DFT results

Formula, Symmetry, Case, Functional, Remark, Highest optical phonon frequency at Γ [cm⁻¹], measured
titanium monosulfide, P6_3/mmc, -, DFT-LDA, without LO-TO splitting, 373, -
Ta2W2Mo, C2/m, -, DFT (PBEsol), without LO-TO splitting, 231, -
Pd4Eu2AsP3, Amm2, -, PET-OMat-S (machine-learned potential), without LO-TO splitting, 377, -
Sr3SSe2, P-3m1, -, DFT-LDA, without LO-TO splitting, 238, -
Mn4PdCo3, Im-3m, same cell size and shape as Co3NiMn4, r2SCAN meta-GGA, without LO-TO splitting, 354, -
Ni2Nb, P6/mmm, -, DFT (PBEsol), without LO-TO splitting, 279, -
AlWO4, Cmmm, uniaxially strained by -4.5% along [001], vdW-DF2, without LO-TO splitting, 830, -
Sc2SbAsO6, R3m, -1.6% biaxial strain in the (10-10) plane, DFT (PBEsol), without LO-TO splitting, 754, -
AlGa5P4Sb2, Pmm2, -0.75% biaxial strain parallel to (001), DFT (PBEsol), without LO-TO splitting, 414, -
ordered In0.4Al0.6P, I-4m2, at 3 gigapascals, PET-OMat-S (machine-learned potential), without LO-TO splitting, 454, -
beta-cristobalite silica, I-42d, shear strain of +1.5% between the [110] and [001] directions, non-SCC DFTB (tight binding), without LO-TO splitting, 1173, "unstrained SiO2 (rutile (stishovite), P42/mnm): highest zone-centre phonon 967 cm⁻¹ (Raman scattering)"
Cd3MgSeTe3, R3m, shear strain of +3.6% between the [11-20] and [0001] directions, HSE06 hybrid DFT, without LO-TO splitting, 256, -
NiNb2, P6_3/mmc, -, HSE12s, without LO-TO splitting, 238, -
YAuOS, R-3m, -, r2SCAN meta-GGA, without LO-TO splitting, 461, -
AlGa2PN2, Imm2, -, DFT (PBEsol), without LO-TO splitting, 605, -
V2TaN, C2/m, -, HSE06 hybrid DFT, without LO-TO splitting, 731, -